Computed values

Task: estimate the HSE06 hybrid DFT result for Al$_2$MgS$_4$ in R$\bar{3}$m.
Answer: calculated E$_{gap}$ 3.00 eV
Experimentally, Al2MgS4 (Pnma) has a band gap of 4.33 eV (single crystal, 13 K, optical absorption).

Q: What does r2SCAN meta-GGA give for AgZn2BO4 in I-42m?
A: The bulk modulus K is 165 GPa.

Task: estimate the the study of a defect in HSE06 (with r²SCAN+rVV10's lattice and size correction) result for interstitial Ni in Bi$_2$S$_3$ in Pnma.
Answer: donor level below the CBM (HSE06) 0.06 eV and HSE06 energy separation between the deepest defect level and the nearest band edge 0.81 eV

Q: What does HSE06 hybrid DFT give for Ga$_2$InN$_3$ in Cmc2$_1$?
A: The calculated direct band gap is 2.20 eV and the calculated electronic band gap E$_g$ with SOC included is 2.20 eV.

Task: estimate the r2SCAN meta-GGA result for Lu2Ir5B4 in Fmmm.
Answer: total magnetic moment per atom 0.00 Bohr magnetons per atom

Q: What does r2SCAN meta-GGA give for Ca$_4$NNb$_4$O$_{11}$ in Pm (no spin)?
A: The ΔH$_f$ is -2.95 eV atom⁻¹.

Task: estimate the r²SCAN+rVV10, against HSE06's band edges result for interstitial Ru in N$_{18}$W in P$\bar{3}$.
Answer: donor level below the CBM 0.55 eV and ionisation energy of the defect's deepest level with respect to the closer band edge 1.26 eV

Q: What does DFT (PBEsol) give for eta-carbide CCr$_3$Nb$_3$?
A: The shear modulus is 134 GPa and the Young's modulus E is 342 GPa.

Q: What does r²SCAN+rVV10 give for the (130) surface of Sc4AsS2 in Cmcm?
A: The surface energy is 1.08 J m-2.

Task: estimate the HSE06 hybrid DFT result for alpha-BeO$_4$S.
Answer: calculated direct band gap 9.35 eV

Task: estimate the the study of a defect (r²SCAN, against HSE06's band edges) result for O vacancy in K2ZrSi3O9 in P63/m.
Answer: energy of formation of the defect with the Fermi energy at the gap centre, in the growth limit that favours it 1.12 eV

Q: What does r²SCAN with the RPA's correction give for YNiSi3 in Cmmm?
A: The average vacancy-set energy with RPA correction is 2.19 eV.

Task: estimate the r²SCAN+U result for Cu$_7$F$_{32}$MgSr$_8$ in Immm.
Answer: crystallographic density D$_x$ 4.36 g cm⁻³ and decomposition energy (negative if stable) 14 meV per atom

Task: estimate the DFT-LDA result for cubic CTi.
Answer: cell volume per atom 9.7 Å³ per atom
In the lab, it shows a volume of 10.13 Å³/atom (diffraction).

Task: estimate the HSE06 hybrid DFT result for Bi$_{12}$In$_3$O$_{28}$Ti in P1.
Answer: calculated E$_{gap}$ 1.07 eV

Q: What does r2SCAN meta-GGA give for Si$_4$V$_3$Zr$_2$(121) surface in Pnma?
A: The surface energy is 2.30 J m-2.